Simulation summary

We ran DFT-LDA on WCrSi4 in Cmmm (+0.8% (001) biaxial strain) and found that its mean density of states in a window of roughly ±0.2 eV centred on EF is 0.118 states/eV per atom and its average of the two in-plane principal stresses (tension taken as positive) is 4.372 GPa.

When LaYNb2O8 in C2 is calculated with HSEsol, the calculated direct gap Eg,dir is 5.308 eV.

When MgCdGa4O8 in F-43m (+1% (001) biaxial strain) is calculated with SevenNet-0+D3(BJ) (machine-learned potential), the energy difference ΔE with respect to the unstrained lattice is 1.001 meV/atom and the average of the two in-plane principal stresses (tension taken as positive) is 1.409 GPa.

When PdNi3 in Cmmm is calculated with DFT (PBEsol), the unit-cell edge length a is 5.069 Å, the b lattice parameter is 7.099 Å, the lattice parameter c is 2.572 Å, the density is 10.14 g/cm3 and the nearest-neighbor distance averaged over all atoms is 2.532 Å.

In the lab, unstrained TiSi2 (Fddd) shows a volume of 14.14 Å³/atom (diffraction). When C54 titanium disilicide (-1.2% axial strain in the [010] direction) is calculated with DFT (PBE), the atomic volume is 14.0 A^3/atom.

When BaMn2HfO6 in R3 is calculated with DFT (PBEsol), the calculated Eg is 0.64 eV.

We ran HSE06 hybrid DFT on Ga5InN6 in P-3m1 and found that its calculated direct gap Eg,dir is 2.150 eV.

When Ge2ZrSnO6 in R3m is calculated with DFT (PBEsol) (remark: without LO-TO splitting), the top zone-centre optical mode is 774 1/cm.

When SnGeSeTe in P4mm (+1.5% axial strain in the [100] direction) is calculated with DFT (PBEsol), the atomic volume is 27.1 A^3/atom.

We ran SevenNet-l3i5 (machine-learned potential) on RuCuAl4 in P4/mmm and found that its formation energy is -0.36 eV/atom.

When Mo2RuCoSi2 in Pmmm is calculated with BLYP (remark: doubtful: it includes the strain energy of another functional's geometry), the formation energy is 0.02 eV/atom.

When Pb2LaNbO6 in Fm-3m is calculated with DFT-LDA, the orientationally averaged effective hole mass (harmonic average) is 0.545 m_0.

When indium(II) telluride (InTe) in C2/m (lattice fixed to that of InSe) is calculated with PBE+D3 (remark: doubtful: it relaxed to a cell whose proportions differ from the given one's by over 8%), the Hill shear modulus is 16.15 GPa, the Young's modulus (Voigt–Reuss–Hill average) is 43.55 GPa and the Poisson's ratio (Hill) is 0.348.

Measurements on HgTe (zincblende, F-43m) at ambient pressure find a band gap of 0.0 eV (298 K, zero-gap, direct). When mercuric telluride (HgTe) in P3221 (at 2 gigapascals) is calculated with GW (G0W0@PBE), the calculated direct gap Eg,dir is 1.023 eV.

When NbSiC2 in R3m is calculated with DFT (PBE), the atomic volume is 12.4 A^3/atom.

When 1T-tin(IV) selenide is calculated with DFT-LDA, the elastic stiffness constant C44 is 14.23 GPa and the Poisson's ratio (Hill) is 0.293.

We ran DFT (PBE) on KSr2AsCl2 in P-6m2 and found that its formation energy is -1.70 eV/atom.

When zinc(II) oxide (ZnO) in F-43m (+1.6% [111] uniaxial strain, lateral dimensions fixed) is calculated with DFT (PBE), the lowest zone-centre optic mode frequency (negative when imaginary) is 348.6 1/cm.

We ran MS2 on rock-salt GeSe in Fm-3m (+1.5% biaxial strain in the (001) plane) and found that its energy difference ΔE with respect to the unstrained lattice is 4.833 meV/atom and its average of the two in-plane principal stresses (tension taken as positive) is 2.580 GPa.

When ω-Zr in P6/mmm is calculated with DFT (PBEsol), the mean density of states in a window of roughly ±0.2 eV centred on EF is 0.956 states/eV per atom.

When CuGeSb2S5 in P3m1 (+1% biaxial strain in the (0001) plane) is calculated with rev-vdW-DF2, the strain along the (0001) plane normal is -1.037 %.

When Sc2Mo4Al3C3 in Cmcm is calculated with SevenNet-0 (machine-learned potential), the atomic volume is 14.4 A^3/atom.

We ran HSE06@PBE on In2Ga6Te3Se5 in P3m1 and found that its calculated direct gap Eg,dir is 1.058 eV.

We ran RPBE on InGaN2 in Cm (+3% [100] uniaxial strain, lateral dimensions fixed) (remark: doubtful: the gap is so narrow that the bands may be inverted) and found that its effective mass of electrons is 0.04 m_0.